Computed values

NaCl-type ErP, +3.6% biaxial strain in the (110) plane by r²SCAN (remark: not the ground state) -> volume 23.4 Å³ per atom
orthorhombic Sn2MgO3 in Pmn21, +2% biaxial strain in the (001) plane by r²SCAN -> volume 19.6 Å³ per atom
orthorhombic Ba2CoCuN2 in Pmmm by PET-OMat-S (machine-learned potential) -> volume 19.4 Å³ per atom
cubic AgRu in Pm-3m by AM05 -> volume 15.0 Å³ per atom
trigonal Sc6Sn2O in P-3m1 by r²SCAN -> volume 19.9 Å³ per atom
TiW2TaCo8 in P3m1 by r²SCAN -> volume 12.5 Å³ per atom
ZrTiN2 in C2, -4.5% biaxial strain in the (010) plane by GGA-PBEsol -> volume 10.0 Å³ per atom
monoclinic Au2CdSiSe3Te in Cm, at 0.5 GPa by r²SCAN -> volume 26.0 Å³ per atom
orthorhombic MoCo in Pnma by GGA-PBEsol -> volume 12.6 Å³ per atom
orthorhombic CoPd in Pnma by PET-OMat-S (machine-learned potential) -> volume 13.3 Å³ per atom
cubic Zr6AgSn in Pm-3 by r²SCAN -> volume 21.8 Å³ per atom
tetragonal LaRhTl4Si2 in P4/mmm by r²SCAN -> volume 24.0 Å³ per atom
RbBr in R3m by PET-MAD-S 1.6 (machine-learned potential) -> volume 41.6 Å³ per atom; vs expt.: RbBr (Fm-3m): volume 40.65 Å³/atom (diffraction)
orthorhombic Ni2O3 in Cmcm by SevenNet-0 (machine-learned potential) -> volume 8.9 Å³ per atom
tetragonal CsLaTi2O6 in P4/mmm by SevenNet-0 (machine-learned potential) -> volume 12.8 Å³ per atom
monoclinic CdAsI in P21/m, +1.5% biaxial strain in the (001) plane by rVV10 -> volume 35.1 Å³ per atom
orthorhombic BiGa3N4 in Pmm2 by GGA-PBEsol -> volume 13.2 Å³ per atom
tetragonal MnZn4Cd2 in I4/mmm by MACE-MPA-0 (machine-learned potential) (remark: not the ground state) -> volume 17.9 Å³ per atom
Ba2TaO4 in I4/mmm, -0.8% uniaxial strain along [001] by r2SCAN+rVV10 -> volume 15.8 Å³ per atom
MoPd3 in P63/mmc by HSE -> volume 14.7 Å³ per atom
tetragonal BaYPdNiO5 in P4mm, at 2.5 GPa by r²SCAN -> volume 12.6 Å³ per atom
rhombohedral ordered Hf0.75Zr0.25S2 in R-3m by rev-vdW-DF2 -> volume 22.7 Å³ per atom
monoclinic Ca2N2S in C2/c, at 8 GPa by DFT-LDA -> volume 14.6 Å³ per atom
tetragonal EuNi4Sb2 in I4/mcm by r²SCAN -> volume 16.5 Å³ per atom